compound; space group; system; measured; theory; remark; result
ordered InP0.5As0.5; P213, No. 198; -; -; r²SCAN; -; "lattice parameter a 7.350 Å; density 5.614 g/cm^3; average nearest-neighbor distance 2.570 Å; minimum atomic pair distance r_min 2.529 Å"
FeRu3; -; (0001) film, about 8 Å thick; -; PBEsol; doubtful; "lattice parameter a 5.274 Å; average nearest-neighbor distance 2.488 Å; vertical distance between the top and bottom atoms 6.137 Å"
ordered AlSe0.5S0.5; -; 2D slab; -; PBEsol; -; "lattice parameter a 3.629 Å; cell length b 6.277 Å; vertical distance between the top and bottom atoms 5.022 Å"
SrPtSi; P213; -; a = 6.485 Å; PBEsol; -; lattice parameter a 6.472 Å
MoWS3Te; P3m1, No. 156; Bi_S (site 6 of 6), 16.7% Bi; -; PBE+D3(BJ); -; "lattice parameter a 3.249 Å; unit-cell edge length c 25.98 Å; doped-site bond distance d_avg, averaged over the 3 nearest neighbours 2.939 Å; relative change in volume per atom 4.560 %"
ordered PdGe0.5Si0.5; Pmc21, No. 26; -; -; PBE; -; "lattice parameter a 3.500 Å; cell length b 6.275 Å; unit-cell edge length c 5.764 Å; density 8.225 g/cm^3; average nearest-neighbor distance 2.485 Å; minimum atomic pair distance r_min 2.449 Å"
TiWSiGe; Pmm2, No. 25; -; -; r²SCAN; -; "lattice parameter a 3.098 Å; cell length b 8.062 Å; unit-cell edge length c 4.839 Å"
Al2GaInO6; R3, No. 146; N_O (site 1 of 2), 16.7% N; -; PBEsol; -; "lattice parameter a 5.108 Å; unit-cell edge length c 13.41 Å; doped-site bond distance d_avg, averaged over the 4 nearest neighbours 2.027 Å; relative change in volume per atom 2.068 %"